formula	symmetry	method	shear elastic modulus [GPa]	Young's modulus of elasticity [GPa]	Poisson's ratio	mass density [g/cm³]	B [GPa]	universal anisotropy	experiment
Tm2S3	Pnma	DFT (r2SCAN)	48.5	123	0.27	7.00	88.1	0.28	density = 6.83 g/cm³ (III, Sb2S3 type, single crystal, directly measured density)
LaSnBi2	P4/mmm	r2SCAN+rVV10	14.4	40.0	0.39	9.44	58.2	3.0	-
SrAgSi2	Cmcm	DFT (r2SCAN)	48.1	117	0.22	4.93	68.8	0.17	-
Ruddlesden-Popper Ba3Zr2S7	P4_2/mnm	r2SCAN+rVV10	24.3	64.9	0.34	4.26	66.4	1.7	Young's modulus = 69 GPa (nanoindentation of a single crystal)
Ca2Co4Ge3P	P4mm	DFT (r2SCAN)	70.7	172	0.22	6.05	100	0.24	-
LaMg2Ni9	R-3m	DFT (r2SCAN)	64.9	169	0.30	7.39	140	0.21	density = 7.11 g/cm³
ordered LaNiSb0.5P0.5	P-6m2	DFT (r2SCAN)	40.4	107	0.32	7.01	95.6	0.12	-
Y2Ni2Ag3	Cmmm	DFT (r2SCAN)	32.6	87.1	0.33	7.78	86.9	0.84	-
Li2NbO3	Immm	DFT (r2SCAN)	101	247	0.22	4.69	138	0.89	-
Co5RhS8	F-43m	DFT (r2SCAN)	58.1	149	0.28	5.14	114	0.01	-
Sr2Ir4Ge3Sb	P-4m2	DFT (r2SCAN)	48.1	129	0.34	10.9	133	0.16	-
YNiSi2	Cmcm	DFT (r2SCAN)	72.9	184	0.27	5.24	130	0.25	-
LaMo2O7F	P2/c	DFT (r2SCAN)	24.8	65.7	0.33	4.23	58.4	3.9	-
LaMg3Sn2	C2/m	DFT (r2SCAN)	18.5	49.4	0.34	4.77	49.6	1.9	-
Cu7ZnAl4	P-1	DFT (r2SCAN)	46.4	125	0.35	6.78	138	15	-
CaIrZnGa	C2/m	DFT (r2SCAN)	30.8	81.0	0.32	8.07	72.3	1.3	-
Ba2NbMoN5	Cmc2_1	DFT (r2SCAN)	35.5	94.1	0.32	5.87	87.9	2.0	-
CaIn2S4	Cccm	DFT (r2SCAN)	20.0	51.5	0.29	3.86	38.3	1.4	CaIn2S4 (spinel, Fd-3m): density = 4.1 g/cm³
AlTiW2O8	P-1	r2SCAN+U	97.4	256	0.32	7.53	231	0.82	-
LiAlSi2O6	C2/c	DFT (r2SCAN)	85.4	215	0.26	3.17	146	0.38	shear modulus = 72 GPa (spodumene, single crystal, 298 K, isotropic average), Poisson's ratio = 0.26 (spodumene, isotropic Voigt-Reuss-Hill average from single-crystal elastic constants), density = 3.13 g/cm³ (spodumene), bulk modulus = 117 GPa (spodumene, Reuss average from single-crystal elastic constants); LiAlSi2O6 (keatite type, P41212): Young's modulus = 118 GPa (ceramic)
CaBi3Ru4O14	C2	DFT (r2SCAN)	88.0	221	0.25	7.90	150	0.05	-
SnSbSe3	R3m	r2SCAN+rVV10	12.0	32.8	0.36	6.01	36.3	1.7	-
C10H5BrCl2N2	P2_1	r2SCAN+rVV10	4.8	12.8	0.33	1.97	12.4	2.9	-
Y4SbS3	Cmmm	DFT (r2SCAN)	51.2	128	0.25	5.11	86.8	1.3	-